monoclinic ordered AlTe$_{0.5}$Se$_{0.25}$S$_{0.25}$ [Cm, monoclinic] | HSE06@PBE | calculated min. direct gap: 1.802 eV
cristobalite-type BAsO4 [I-4], +1.5% biaxial strain in the (110) plane, other dimensions held | HSE06@PBE | calculated min. direct gap: 6.898 eV
trigonal Na$_3$AsP$_2$H$_{18}$ [P$\bar{3}$m1, trigonal], -0.75% biaxial strain in the (10-10) plane | HSE | calculated min. direct gap: 1.555 eV
MgO [F-43m] | PBE0 | calculated min. direct gap: 5.792 eV; vs measured: MgO (Fm-3m): band gap = 7.7 eV (direct, optical)
Pb2ZrTiO6 [Pmm2], +1% biaxial strain in the (100) plane | GGA-PBEsol | calculated min. direct gap: 2.250 eV
orthorhombic ordered Ti$_{0.5}$Zr$_{0.5}$O$_2$ [Cmmm, orthorhombic], on the lattice of TiGeO4 | PBE+U | calculated min. direct gap: 2.752 eV; vs measured: unstrained Ti0.5Zr0.5O2 (alloy, Pbcn): band gap = 3.65 eV (diffuse reflectance at room temperature)
tetragonal ordered NaTa$_{0.5}$Nb$_{0.5}$O$_3$ [P4/mmm, tetragonal] | PBE0@PBE | calculated min. direct gap: 4.592 eV
CsLaNb2O7 [P4/mmm] | GGA-PBEsol | calculated min. direct gap: 1.756 eV
tetragonal ordered W$_{0.75}$Mo$_{0.25}$O$_3$ [I4mm, tetragonal], +0.8% uniaxial strain along [001] | r²SCAN | calculated min. direct gap: 0.685 eV
In6WO12 [R-3], +2% uniaxial strain along [11-20], other dimensions held | GGA-PBEsol | calculated min. direct gap: 2.064 eV
cubic KSrLaWO$_6$ [F$\bar{4}$3m, cubic] | HSE06@PBE | calculated min. direct gap: 4.287 eV
ordered W$_{0.5}$Mo$_{0.5}$Te$_2$, freestanding sheet | HSE06@PBE | calculated min. direct gap: 1.551 eV
tetragonal Sr$_3$ZrHf$_2$O$_9$ [P4/mmm, tetragonal], +3% biaxial strain in the (001) plane | PBE0@PBE | calculated min. direct gap: 6.207 eV
trigonal ordered In$_{0.75}$Ga$_{0.25}$Te$_{0.5}$Se$_{0.5}$ [P3m1, trigonal], -3% uniaxial strain along [1-100] | HSE03 | calculated min. direct gap: 0.858 eV
trigonal ordered Si$_{0.5}$Ge$_{0.5}$ [P3m1, trigonal], at 3 GPa | GGA-PBE | calculated min. direct gap: 0.541 eV
cubic LaAlO3 [Pm-3m], +2% biaxial strain in the (001) plane | GW (G₀W₀@PBE) | calculated min. direct gap: 4.622 eV; vs measured: unstrained LaAlO3 (R-3c): band gap = 5.6 eV (single crystal, optical measurement)